DFT results

| Crystal | Space group | Case | Method | Result | experiment |
|---|---|---|---|---|---|
| BeZn2SeS2 | P3m1 | - | SOGGA11 | theoretical band gap 1.79 eV | - |
| SrYAgTe3 | Cmcm | - | PET-OMAD-S+D3(BJ) (machine-learned potential) | volume 27.8 Å³ per atom | - |
| Bi4O7 | P-1 | -1.5% equibiaxial strain in (100) | SevenNet-l3i5 (machine-learned potential) | volume 15.7 Å³ per atom | unstrained Bi4O7 (P-1): volume = 15.47 Å³/atom (diffraction) |
| BaAgAuF6 | C2 | [001], [010] shear strain component = +4.5% | r²SCAN+D3(BJ)-ATM | energy relative to the unstrained cell 0.082 meV/atom; shear stress 0.040 GPa | - |
| Cs2Au2TeSe5 | C2 | - | PBEsol | bulk modulus 17 GPa | - |
| LaYSeTe | R3m | - | r²SCAN | resistivity at 300 K 49.0 μΩ cm | - |
| Nb4C2PS | P-6m2 | - | SOGGA11 | volume 13.6 Å³ per atom | - |
| TiIrCuGa | F-43m | - | MS0 | energy of formation -0.58 eV per atom | - |